Calculated properties

Experiment gives GeTe (R3m) an electron affinity of 4.2 eV (2e+20 carriers per cm³, from Al-Al2O3-GeTe junction, tunnelling). rev-vdW-DF2 predicts that an isolated sheet of germanium telluride (GeTe) in Ibam (2L) has an EA of 4.8 eV. MACE-MPA-0 (machine-learned potential) gives CrB-type calcium monosilicide (001) (9.7 Å slab) a surface energy σ of 0.8 J m-2. DFT-PBEsol predicts that SrNi$_{2}$Ge$_{2}$ (101) in I4/mmm (11.5 Å slab) has a N(E) within ~0.2 eV of E$_{F}$ of 0.668 states/eV per atom. When Sb2Se3 (Pnma) is measured, the electron affinity is 4.15 eV. PBE+D3(BJ) gives an isolated sheet of antimony selenide (Sb$_{2}$Se$_{3}$) in Pnma (2L) an EA of 4.2 eV. DFT-r2SCAN predicts that nickel-site cobalt in ScNi$_{2}$ in Fd$\bar{3}$m (1-in-16 replacement) has a length of lattice vector a of 6.853 Å, an avg. dopant–NN distance (6 neighbors) of 2.414 Å and a relative change in volume per atom of -0.163 %. MACE-MPA-0 (machine-learned potential) gives LiPd4AgAl2 in R-3m a bulk modulus B of 122 GPa. PBE+D3(BJ) predicts that an isolated sheet of WSSe in C2/m (1 ML) has an ionization energy of 5.3 eV. As measured, SnS2 (P-3m1) has an ionisation energy of 6.44 eV (single crystal, 300 K, slight surface contamination, possible band bending, XPS). HSE06@PBE predicts that the (110) facet of tin disulfide (SnS$_{2}$) in I$\bar{4}$2d (6.1 Å slab) has an ionization energy of 7.1 eV. DFT-PBE gives neutral antisite aluminum on the phosphorus sublattice (site 1 of 2) in Ga$_{2}$Al$_{2}$P$_{3}$As in Pmm2 (simulation box of 32 atoms) a mean outward relaxation of the nearest neighbours around the defect of 0.111 Å and a max. displacement of host atoms of 0.222 Å. DFT-PBE predicts that InCu$_{3}$O$_{2}$ (100) in P2 (4.6 Å slab) has an ionization energy of 4.4 eV. DFT-PBE gives Nb$_{4}$PBr in P4mm a length of lattice vector a of 3.375 Å, a cell length c of 10.71 Å, a mass per unit volume of 6.568 g/cm³, an average distance from each atom to its closest neighbor of 2.717 Å and a minimum distance between any two atoms of 2.545 Å. DFT-PBE predicts that the neutral boron vacancy in AlB2-type manganese diboride in P6/mmm (simulation box of 24 atoms) has a N(E) within ~0.4 eV of E$_{F}$ of 0.335 states/eV per atom, a M$_{tot}$ per cell of 0.001 μB and a maximum local spin moment of 2.211 μB. HSE06@PBE gives an isolated sheet of In$_{3}$GaSe$_{4}$ in Cm (1 ML) (remark: doubtful) an ionization energy of 6.5 eV. DFT-PBEsol gives silicon-site bismuth (site 2 of 5) in GeSi$_{5}$N$_{8}$ in Pm (1-in-10 replacement) (remark: doubtful) a cell length c of 7.710 Å. HSE06@PBE gives InAl$_{3}$As$_{4}$ (010) in Cm (10.2 Å slab) an ionization energy of 5.6 eV. DFT-PBE gives Y substituting for Sr in SrTiO3 in P4/mmm (under +1% of biaxial strain in the (001) plane, 1 in 6) a substitutional energy of -0.3 eV. In experiments on undoped HfS2 (1T layered, P-3m1), the band gap is 2.0 eV. PBE+D3(BJ) predicts that N substituting for S in 1T-HfS2 in P-3m1 (under +1.6% of biaxial strain in the (0001) plane, 1 in 18) has a theoretical widest band gap in the vicinity of the Fermi level of 1.084 eV and a theoretical HOMO-LUMO gap of 0.000 eV. WC predicts that InGaAlAs$_{3}$ in Imm2 has a theoretical minimum direct band gap of 0.498 eV. PBE+D3(BJ) predicts that Bi$_{2}$SbAsSe$_{3}$Te$_{3}$ in Pm has a ΔH$_{f}$ of -0.2 eV atom⁻¹. rVV10 gives SnMoS4 in P-6m2 a theoretical HOMO-LUMO gap of 0.000 eV. DFT-PBE gives the (100) surface of LaNiAlSb in Pmn21 (4.2 Å film) an average distance from each atom to its closest neighbor of 2.523 Å, an extent of the slab's atomic coordinates along the surface normal of 3.267 Å and a minimum distance between any two atoms of 2.402 Å. DFT-PBEsol predicts that CuRu$_{3}$ in Pm$\bar{3}$m has a N(E) within ~0.2 eV of E$_{F}$ of 1.467 states/eV per atom, an average band velocity magnitude at E$_{F}$ of 3.174 10⁵ m/s, a spin polarization near the Fermi level of 10.93 % and a maximum local spin moment of 0.418 μB. mBJ predicts that N substituting for O in alpha-PbO2-type GeO2 in Pbcn (1 in 16) has a M$_{tot}$ per cell of 1 μB and a maximum local spin moment of 0.663 μB. DFT-PBEsol predicts that the (010) surface of AlGa5P6 in Cm (17.5 Å film) has an ionization energy of 5.2 eV.